Computed values

We ran HSE06 on Ba2SeBr3 (P-1) and found that its calculated minimum direct energy gap is 3.24 eV. When CoPd3 (I4/mmm) is calculated with r²SCAN, the V/N is 14.3 Å3/atom. When B1 SrO is calculated with r2SCAN+rVV10, the net spin moment is 0.00 μB/atom. We ran r2SCAN+D4 on P4S4 (R3m) and found that its V/N is 26.6 Å3/atom. When P4S4 (C2/c) is measured, the volume is 23.57 Å³/atom (diffraction). We ran HSE06 on NaBaCl3 (Cmcm) and found that its calculated minimum direct energy gap is 6.42 eV. When BaLa2S4 (I-42d) is calculated with DD-r2SCANH with spin-orbit coupling, the DD-r2SCANH minimum direct gap minus fundamental gap is 0.00 eV. We ran r²SCAN on Cr2NiSb3 (R32) and found that its V/N is 19.7 Å3/atom. We ran r2SCAN+rVV10 on TlAuTe2 (P4/mbm) and found that its bulk elastic modulus is 28 GPa.